Simulation summary

rock-salt hafnium mononitride
functional: GGA-PBE
a-axis lattice constant: 4.549 Å
density ρ: 13.59 g/cm³
mean nearest-neighbour distance: 2.274 Å
shortest Hf nearest-neighbor distance: 2.274 Å
measured: a = 4.52 Å (experimental value quoted from Structure Reports), density = 13.8 g/cm³ (NaCl type, X-ray density)

PbAl2ZrO6 [P4/mmm], at 4 GPa
functional: GGA-PBEsol
a-axis lattice constant: 3.672 Å
lattice parameter c: 7.416 Å
density ρ: 7.446 g/cm³
mean nearest-neighbour distance: 1.978 Å
shortest Pb–neighbor distance in the first coordination shell: 2.596 Å
longest Pb bond length in the first coordination shell: 2.804 Å

tetragonal TiNbC$_2$ [P4/mmm, No. 123], +3% (001) biaxial strain
functional: GGA-PBEsol
a-axis lattice constant: 3.192 Å
lattice parameter c: 4.324 Å
density ρ: 6.211 g/cm³
mean nearest-neighbour distance: 2.162 Å
shortest C–neighbor distance in the first coordination shell: 2.162 Å
longest C bond length in the first coordination shell: 2.257 Å

rhombohedral Sn$_4$GeSeTe$_4$ [R3m, No. 160]
functional: GGA-PBE
a-axis lattice constant: 4.412 Å
lattice parameter c: 55.58 Å
density ρ: 6.044 g/cm³
mean nearest-neighbour distance: 3.005 Å
shortest Te–neighbor distance in the first coordination shell: 2.931 Å
longest Te bond length in the first coordination shell: 3.363 Å

orthorhombic Eu$_3$Ag$_8$B$_6$ [Fmmm, No. 69]
functional: PBE+U
a-axis lattice constant: 5.782 Å
b lattice parameter: 9.866 Å
lattice parameter c: 19.50 Å

Ga2SeS [P3m1], -3% biaxial strain in the (0001) plane
functional: PBE+D3(BJ)
a-axis lattice constant: 3.582 Å
lattice parameter c: 31.89 Å
density ρ: 4.693 g/cm³
mean nearest-neighbour distance: 2.391 Å
shortest S–neighbor distance in the first coordination shell: 2.348 Å
longest S bond length in the first coordination shell: 2.350 Å

SnSi3C2Ge2 [Pm], -0.8% biaxial strain in the (010) plane
functional: r²SCAN
a-axis lattice constant: 5.058 Å
b lattice parameter: 3.607 Å
lattice parameter c: 7.190 Å
density ρ: 4.712 g/cm³
mean nearest-neighbour distance: 2.036 Å
shortest Sn–neighbor distance in the first coordination shell: 2.218 Å

rhombohedral Bi$_2$FeAlO$_6$ [R3, No. 146]
functional: GGA-PBEsol
remark: not the ground state
a-axis lattice constant: 5.474 Å
lattice parameter c: 13.56 Å
density ρ: 8.451 g/cm³
mean nearest-neighbour distance: 1.996 Å
shortest Al–neighbor distance in the first coordination shell: 1.884 Å
longest Al bond length in the first coordination shell: 1.973 Å

trigonal WMoS$_3$Se [P3m1, No. 156]
functional: PBE+D3(BJ)
a-axis lattice constant: 3.182 Å
lattice parameter c: 12.25 Å
density ρ: 7.030 g/cm³
mean nearest-neighbour distance: 2.426 Å
shortest S–neighbor distance in the first coordination shell: 2.406 Å
longest S bond length in the first coordination shell: 2.407 Å

antimony tritelluride, nanosheet, uniaxial strain of +4% in the sheet plane, transverse to the shortest primitive vector
functional: LDA
a-axis lattice constant: 4.168 Å
b lattice parameter: 10.77 Å
mean nearest-neighbour distance: 2.890 Å
height difference Δz between the highest and lowest atoms: 6.243 Å
shortest Sb–neighbor distance in the first coordination shell: 2.825 Å
longest Sb bond length in the first coordination shell: 3.309 Å

orthorhombic CoCuSi$_2$ [Pmn2$_1$, No. 31], -2.25% (100) biaxial strain
functional: GGA-PBE
a-axis lattice constant: 3.515 Å
b lattice parameter: 5.056 Å
lattice parameter c: 5.534 Å
density ρ: 6.032 g/cm³
mean nearest-neighbour distance: 2.284 Å
shortest Cu–neighbor distance in the first coordination shell: 2.269 Å

KTi2TaO6 [P4mm], at 10 GPa
functional: GGA-PBE
remark: not the ground state
a-axis lattice constant: 3.875 Å
lattice parameter c: 7.949 Å
density ρ: 5.728 g/cm³
mean nearest-neighbour distance: 1.993 Å
shortest K–neighbor distance in the first coordination shell: 2.663 Å
longest K bond length in the first coordination shell: 2.746 Å